Simulation summary

Ba₃WO₆ (#12), (010) surface, 6.1 Å slab by HSE06 -> calculated minimum direct band gap 3.578 eV
Pt₂Si₃ (#194), Rh(Pt), dopant: Rh, 6.25% by HISS -> density of states within about 0.4 eV of the Fermi energy 0.214 states/eV per atom
MgHgZn₂Se₄ (#8), Ag(Hg), on 1 of 4 sublattice sites by r²SCAN -> unit-cell parameter a 15.47 Å, lattice parameter b 4.088 Å, lattice parameter c 7.119 Å, average distance from the impurity site to the 4 nearest atoms 2.590 Å, change in average atomic volume -0.843 %
ordered Sr₀.₂₅Ca₀.₇₅Ag (#123) by MACE-MPA-0 (machine-learned potential) -> cell volume per atom 27.2 Å^3/atom
SrMgAu (#62), (001) surface, 4.5 Å slab by GGA-PBEsol (remark: doubtful) -> work function φ 2.49 eV
Ta₃Fe (#223), W(Ta), on 1 of 24 sublattice sites by r²SCAN -> unit-cell parameter a 5.041 Å, average distance from the impurity site to the 14 nearest atoms 2.915 Å, change in average atomic volume -0.374 %
Sn2GeSiO8 (C2) by HSE06@PBE -> calculated energy band gap 4.41 eV
La3Rh4Ga2 (C2/m), neutral Rh vacancy (next to 3 Ga, 4 La and 3 Rh), 27-atom cell, from the pure elements by GGA-PBEsol -> E_f 1.22 eV
Ba₂Zn₂O₂SeTe (#156), I(Se), on 1 of 4 sublattice sites by GGA-PBEsol -> substitutional energy 1.28 eV
ZnAl₃ (#12), (010) surface, 4.2 Å slab by LDA (remark: doubtful: it includes the strain energy of another functional's geometry) -> E_surf 1.14 J m⁻²
NbO₂ (#14) by SevenNet-0 (machine-learned potential) -> cell volume per atom 12.2 Å^3/atom; vs experiment: NbO2 (I41/a): volume = 11.72 Å³/atom (diffraction)
MoCo3Ni4 (I4/mmm), (100) surface, 3.5 Å film by r²SCAN -> magnetization M 0.93 μB per atom
In₂Al₂NP₃ (#25), As(P) (site 1 of 2), on 1 of 12 sublattice sites by r2SCAN+D3(BJ) -> substitutional energy 0.27 eV
Hf2IrSi2 (P4/mbm), (100) surface, 9.3 Å film by rev-vdW-DF2 (remark: doubtful: it includes the strain energy of another functional's geometry) -> E_surf 2.25 J m⁻²
WC-type HfS, P(S), on 1 of 18 sublattice sites by r²SCAN -> density of states within about 0.4 eV of the Fermi energy 0.177 states/eV per atom
MgTe (#59), (010) surface, 21.0 Å slab by r²SCAN -> E_surf 0.27 J m⁻²
Zn2Al3MnS8 (R-3m) by BLYP -> density of states within about 0.4 eV of the Fermi energy 0.235 states/eV per atom, spin polarisation of the electronic states near the Fermi level 16.08 %, maximum local spin moment 3.625 Bohr magnetons
Ti₄BiN₂S (#187), (11-20) surface, 6.4 Å slab by HSE06 (remark: doubtful: it includes the strain energy of another functional's geometry) -> E_surf 1.42 J m⁻²
RhNiPt₃ (#8) by r²SCAN -> ΔEf -0.06 eV/atom
YRu₂CP (#15), Ca(Y), on 1 of 6 sublattice sites by BEEF-vdW -> density of states within about 0.4 eV of the Fermi energy 0.396 states/eV per atom
Cu3In (I4/mmm), Pd substituting for Cu (site 2 of 2), 1 in 24 by GGA-PBEsol -> substitutional energy -0.81 eV
In3GaP3As (P3m1), neutral As vacancy, 32-atom cell by HSE06 (remark: doubtful) -> net μ_spin per cell 0.500 Bohr magnetons, maximum local spin moment 0.064 Bohr magnetons
MgPt₂Ga (#139), Li(Mg), on 1 of 8 sublattice sites by GGA-PBEsol -> density of states within about 0.4 eV of the Fermi energy 0.228 states/eV per atom
PbCu₂O₂ (#141) by HSE06 -> cell volume per atom 15.2 Å^3/atom; vs experiment: PbCu2O2 (C2/c): volume = 15.08 Å³/atom (diffraction)
Mg₃ZrPt₂ (#26) by TM -> density of states within about 0.4 eV of the Fermi energy 0.515 states/eV per atom
Cs₂AgCuO₄ (#38) by GGA-PBEsol -> softest optical mode frequency at q = 0 (negative if unstable) 50.31 cm^-1
Cu₂NiSnO₄ (#10) by r2SCAN+rVV10 -> maximum local spin moment 1.658 Bohr magnetons
Li₃BrI₂ (#44), (100) surface, 10.9 Å slab by MGGAC -> EA 1.45 eV
Sr₂ZnGa₄Ge₃ (#115), neutral Ge(Ga) (site 3 of 3), 30-atom supercell by SOGGA11 -> density of states within about 0.4 eV of the Fermi energy 0.280 states/eV per atom
Mn₃N (#187), (11-20) surface, 5.1 Å slab by HSE06 (remark: doubtful: the result may owe much to the strain of another method's geometry) -> magnetization M 3.03 μB per atom
MgScZn₃ (#63), (001) surface, 6.5 Å slab by r²SCAN -> work function φ 4.23 eV
Sc₂IrNi₃ (#166), neutral V(Sc), 24-atom supercell by LDA -> density of states within about 0.4 eV of the Fermi energy 0.880 states/eV per atom